At the DFT-PBEsol level, bromine-site sulfur in TaCl3Br (Immm, #71) (1 in 8) (remark: doubtful) shows a calculated max. energy gap near EF of 0.723 eV. According to DD-r²SCANH, chalcopyrite AgAlSe2 (I-42d, #122) has a calculated max. energy gap near EF of 2.821 eV and a calculated HOMO-LUMO gap of 2.821 eV. In experiments on it, the band gap is 2.7 eV (powder, diffuse reflectance). At the DFT-PBEsol level, CsCrSe2 (R-3m) shows a calculated max. energy gap near EF of 0.821 eV and a calculated HOMO-LUMO gap of 0.821 eV. At the DFT-HSE06 level, AgZnInSe3 (Cm, #8) shows a calculated max. energy gap near EF of 0.940 eV and a calculated HOMO-LUMO gap of 0.940 eV. According to BEEF-vdW, a neutral beryllium-on-copper antisite defect in BeCu2Cl4 (I-42m, #121) (35-atom cell) has a calculated max. energy gap near EF of 2.162 eV and a calculated HOMO-LUMO gap of 0.000 eV. At the DFT-HSE06 level, SrRuFeO6 (P312) shows a calculated max. energy gap near EF of 1.715 eV, a calculated HOMO-LUMO gap of 1.715 eV and a maximum site-projected spin moment of 2.814 Bohr magnetons. At the HSE12 level, ordered InP0.2As0.4Sb0.4 (Imm2, #44) shows a calculated max. energy gap near EF of 0.625 eV and a calculated HOMO-LUMO gap of 0.625 eV. According to DFT-HSE06, tungsten-site molybdenum in SrWF5 (C2/c, #15) (1 in 4) (remark: doubtful: a hybrid seldom loses a moment, so this one has probably kept a false state from its start) has a calculated max. energy gap near EF of 3.034 eV, a calculated HOMO-LUMO gap of 3.034 eV, a total magnetic moment per cell of 0.000 Bohr magnetons and a maximum site-projected spin moment of 2.607 Bohr magnetons. At the HSEsol level, BaSrTa2O7 (Immm, #71) shows a calculated max. energy gap near EF of 3.660 eV and a calculated HOMO-LUMO gap of 3.660 eV. According to DFT-HSE06, zinc-site mercury in ZnBF5 (C2/c, #15) (1 in 4) has a calculated max. energy gap near EF of 6.251 eV and a calculated HOMO-LUMO gap of 6.251 eV. According to DFT-HSE06, aluminum-site gallium in rhombohedral perovskite LaAlO3 (1 in 8) has a calculated max. energy gap near EF of 5.468 eV and a calculated HOMO-LUMO gap of 5.468 eV. Experiment gives undoped LaAlO3 (R-3c) a band gap of 5.6 eV (single crystal, optical measurement). According to DFT-PBEsol, ZrSSe (P2/m, #10) has a calculated max. energy gap near EF of 0.368 eV and a calculated HOMO-LUMO gap of 0.368 eV. In the lab, ZrSSe (alloy, P-3m1) shows a band gap of 1.32 eV (optical absorption).